DFT results

With GGA-PBE, we obtain for 10H-ZnS [P63mc] a mean electron mass of 0.17 m_e. When ZnS (phase not stated) is measured, the electron mass is 0.28 m_e (at Γ).
Calculations on graphite (carbon) [P6_3/mmc] (+2% (0001) biaxial strain) with rVV10 (remark: doubtful) yield a lowest optical phonon at the zone centre (negative if imaginary) of 34.99 cm⁻¹.
Calculations on SrCr2Ga2 [F222] with GGA-PBE yield an energy of formation of 0.20 eV/atom.
With GGA-PBEsol, we obtain for β-silver tetraiodomercurate(II) (-1.2% (001) biaxial strain) (remark: doubtful) a mean electronic relative permittivity of 6.082 and a long-wavelength refractive index (mean over directions) of 2.466.
With HSE06@PBE, we obtain for tantalum(V) oxide (Ta2O5) [Pbam] a calculated smallest direct gap of 4.801 eV. Experimentally, Ta2O5 (Amm2) has a band gap of 4.0 eV (powder, diffuse reflectance).
With revPBE+D3, we obtain for Al5P4Bi [I-4] a calculated band gap of 1.27 eV.
Calculations on Mo4InSe8 [F-43m] (+1.5% uniaxial strain along [110]) with GGA-PBEsol yield a density of 6.925 g/cm³, a mean distance to the nearest neighbour of 2.491 Å, a shortest distance from In to its first shell of neighbours of 2.534 Å and a longest distance from In to its first shell of neighbours of 2.536 Å.
Calculations on ordered InP0.5As0.5 [P-4m2] ([110], [001] shear strain component = +1.5%) with GGA-PBE yield an energy relative to the unstrained cell of 0.646 meV/atom and a shear stress of 0.514 GPa.
Calculations on cubic perovskite CsCdF3 [Pm-3m] with PET-MAD-S 1.6 (machine-learned potential) yield a volume of 17.9 Å³/atom.
Calculations on Cr3Fe2Si3 [Ibam] with GGA-PBE yield a net moment of 0.00 μB/atom.
Calculations on an atomically thin sheet of germanium monoselenide (GeSe) (both in-plane lattice constants changed by -1%) with PET-OMAD-S (machine-learned potential) yield an energy relative to the unstrained cell of 1.721 meV/atom and a mean in-plane stress, positive in tension of -0.696 N/m.
Calculations on ZrOs2 [P63/mmc] (at 4.5 GPa) with LDA (VWN) yield a calculated band gap of 0.00 eV. In experiments on ZrOs2 (P63/mmc) at ambient pressure, the band gap is 0 eV (a metal, no gap).
Calculations on Y2ScInN4 [R-3m] with HSE06+D3(BJ)-ATM yield a calculated smallest direct gap of 2.598 eV.
Calculations on AuCu3-type ThSn3 [Pm-3m] with optB86b-vdW (remark: without LO-TO splitting) yield a top optical phonon of 137 cm-1.
Calculations on Mg2ZrSnO6 [P4/mmm] with WC yield a volume of 13.3 Å³/atom.
Calculations on Cu2ScAlO4 [P-3m1] with GGA-PBEsol yield a static permittivity of 11.4.
With PET-OMat-S+D3(BJ) (machine-learned potential), we obtain for ordered Sb2Te0.75Se2.25 [Pm] (+1% [010] uniaxial strain) a volume of 27.9 Å³/atom.
Calculations on AlBN2 [Pmm2] (at a pressure of 4.5 GPa) with LDA yield a mean electron mass of 0.46 m_e.
Calculations on Mg2CdSnO4 [Pm] with LDA (remark: doubtful: it includes the strain energy of another functional's geometry) yield an energy of formation of -1.99 eV/atom.
Calculations on ordered In0.4Al0.6P [Imm2] (-2% (100) biaxial strain) with GGA-PBEsol yield a lowest optical phonon at the zone centre (negative if imaginary) of 58.96 cm⁻¹.
Calculations on tin tetrahydride (SnH4) [Pban] with PBEsol+D3(BJ) yield a calculated smallest direct gap of 4.137 eV.
With MACE-MPA-0 (machine-learned potential), we obtain for Ni2AuSn [P4/mmm] an energy relative to the Fm-3m order of 20.57 meV/atom.
With r2SCAN+rVV10, we obtain for zinc-blende HgSe [F-43m] (-2.4% biaxial strain in the (111) plane) an energy relative to the unstrained cell of 8.292 meV/atom and a mean in-plane stress, positive in tension of -1.849 GPa.
Calculations on ZrTiV2Co4Si4 [Pm] (+1% (001) biaxial strain) with r²SCAN yield a volume of 12.9 Å³/atom.
With CHGNet 0.3.0 (machine-learned potential), we obtain for cubic trilithium bismuthide a lowest optical phonon at the zone centre (negative if imaginary) of 135.0 cm⁻¹.
Calculations on ordered WS1.25Se0.75 [P3m1] (-1.5% (0001) biaxial strain) with PBE+D3(BJ) yield a mean electron mass of 0.48 m_e.
Calculations on half-Heusler HfNiSi with PET-OMat-S (machine-learned potential) yield a shear modulus (Hill average) of 94.20 GPa, a Young's modulus (Hill average) of 236.1 GPa, an elastic constant C11 of 293.3 GPa, an elastic constant C12 of 92.72 GPa, an elastic constant C44 of 90.35 GPa and a Poisson's ratio (Hill average) of 0.253.
With GGA-PBEsol, we obtain for GaAl3As4 [P-3m1] (-3.6% biaxial strain in the (11-20) plane) a strain normal to the (11-20) plane of 4.160 %.
Calculations on MnMoGe2 [P21] with GGA-PBE yield a shortest distance from Ge to its first shell of neighbours of 2.484 Å and a longest distance from Ge to its first shell of neighbours of 3.138 Å.
Calculations on CdZnW2O8 [P2] with LDA (remark: doubtful: it includes the strain energy of another functional's geometry) yield an energy of formation of -2.22 eV/atom.
With LDA, we obtain for Ti2InN [P6_3/mmc] (+1.5% [0001] uniaxial strain) a density of states within about 0.2 eV of the Fermi level of 0.516 states/eV per atom, an energy relative to the unstrained cell of 1.700 meV/atom and a uniaxial stress, positive in tension of 2.961 GPa.
With HSE, we obtain for indium(II) telluride (InTe) [P6_3/mmc] (-3.6% biaxial strain parallel to (0001), zero out-of-plane strain) a calculated band gap of 0.76 eV. In the lab, InTe (P63/mmc) shows a band gap of 1.8 eV (film, 2 layers, scanning tunnelling spectroscopy).